DFT results

[DFT-r2SCAN] BaMgSbF [P4/nmm]: ΔHf = -2.2 eV atom⁻¹
[DFT (LDA)] CrSe (chromium monoselenide) [P4/nmm, #129] (remark: the magnetic order is undecided): highest magnetic moment on any atom = 0.31 Bohr magnetons, saturation magnetisation μ_0M_s = 0.11 T, magnitude of the spin polarisation P at the Fermi energy = 56 %, ferromagnetic stabilization energy relative to the lowest competing magnetic order = 0.0 meV per magnetic atom [lab value: CrSe (P63/mmc): ordered moment = 2.9 μB (powder, for Cr, in the basal plane, neutron diffraction)]
[DFT-r2SCAN] SCl4 (sulfur(IV) chloride) [P-1, #2]: ε∞ = 3.70
[DFT-r2SCAN] CdPt3O6 [Cmmm, #65]: atomic volume = 12 Å³ per atom
[DFT-r2SCAN] PtAu [P3m1, #156]: crystal density = 19.89 g/cm^3, formation energy with respect to competing phases = 20 meV atom⁻¹, cohesive energy Ec = 4.53 eV atom⁻¹, total density of states (TDOS) at EF = 0.97 per eV per atom
[r2SCAN+rVV10] Pb3ScAl3O6(PO4)2 [P321, #150]: crystal density = 5.71 g/cm^3, formation energy with respect to competing phases = 91 meV atom⁻¹, cohesive energy Ec = 5.74 eV atom⁻¹
[DD-r2SCANH] LiPO3 (lithium metaphosphate) [P4122, #91]: theoretical band-gap energy = 10.3 eV
[DFT-r2SCAN] AgCrSi2O6 [C2/c]: theoretical band-gap energy = 2.6 eV
[DFT-r2SCAN] LiBa2Fe2N3 [C2/c, #15]: magnetization M = 0.0 Bohr magnetons per atom
[DFT-r2SCAN] Gd2Ir3Si5 [Ibam]: crystal density = 10.28 g/cm^3, formation energy with respect to competing phases = -35 meV atom⁻¹, cohesive energy Ec = 6.30 eV atom⁻¹, total density of states (TDOS) at EF = 0.33 per eV per atom
[r2SCAN+rVV10] LuBiO3 [Pnma, #62]: atomic volume = 14 Å³ per atom
[DFT-r2SCAN] Ni3CuBe2Si2 [P-4m2, #115]: magnetization M = 0.0 Bohr magnetons per atom
[r2SCAN+rVV10] CsMnF4 [P4/n, #85]: B0 = 46 GPa [lab value: bulk modulus = 25 GPa (powder, 295 K, energy-dispersive X-ray diffraction under pressure)]
[r2SCAN, harmonic] K3Ca2La3S8 [R-3m], element: Ca: r2SCAN frequency of the lowest optical mode at Γ (negative values denote imaginary frequencies) = 73 cm-1, highest Γ-point phonon frequency without LO-TO splitting (r2SCAN) = 272 cm-1, ω_min at cell-doubling q-points (r2SCAN, negative if imaginary) = 53 cm-1, frequency of the most unstable phonon mode from r2SCAN (negative, or 0 if all modes are stable) = 0 cm-1, maximum phonon frequency (r2SCAN) = 303 cm-1, avg. phonon freq. (DFT, r2SCAN) = 162 cm-1
[DFT-r2SCAN] La2YBC3 [P4/mmm, #123]: ΔHf = -0.4 eV atom⁻¹
[DFT-HSE06] elpasolite-type Cs2AgInF6: theoretical band-gap energy = 4.1 eV
[DFT-HSE06] Tl2Ag2SnTe4 [Fmm2, #42]: atomic volume = 32 Å³ per atom
[DFT-r2SCAN] Heusler Ni2HfGa: atomic volume = 14 Å³ per atom [lab value: volume = 13.81 Å³/atom (diffraction)]
[r2SCAN+rVV10] Rb3Re3AuAs3 [P63/m, #176]: magnetization M = 0.0 Bohr magnetons per atom
[r2SCAN+U] Fe4O3F5 [Cmcm, #63]: crystal density = 4.50 g/cm^3, formation energy with respect to competing phases = 37 meV atom⁻¹
[r2SCAN+rVV10] Bi3O4Cl [P4/mmm, #123]: G-modulus = 37 GPa, Young's modulus E = 96 GPa
[r2SCAN+rVV10] NiFeOF3 [P-1, #2]: ΔHf = -2.2 eV atom⁻¹
[DFT-r2SCAN] Ag3Cu2Au3S4 [R-3m, #166]: atomic volume = 20 Å³ per atom
[the RPA on the volume (on PBEsol's orbitals)] zinc-blende GaP [F-43m]: RPA atomic volume = 20.14 Å³ per atom [lab value: volume = 20.24 Å³/atom (diffraction)]
[DFT-PBE] YMgGa [Pnma, #62]: ΔHf = -0.5 eV atom⁻¹
[DFT-r2SCAN] CaAgSb [Pnma, #62]: magnetization M = 0.0 Bohr magnetons per atom
[DFT-PBE] SrSO4 (strontium sulphate) [P21/m, #11]: magnetization M = 0.0 Bohr magnetons per atom
[DFT-r2SCAN] YRu2 [P63/mmc, #194]: ΔHf = -0.3 eV atom⁻¹
[DFT-r2SCAN] Li5Fe3O8 [P2/m, #10]: atomic volume = 9 Å³ per atom
[DFT-HSE06] TlNO3 (thallous nitrate) [R3m, #160]: magnetization M = 0.0 Bohr magnetons per atom
[r2SCAN+rVV10] BaThZn4Si4 [P4/mmm, #123]: G-modulus = 41 GPa, Young's modulus E = 103 GPa
[DFT-r2SCAN] NaCuFe2Se3S [P1, #1]: magnetization M = 0.0 Bohr magnetons per atom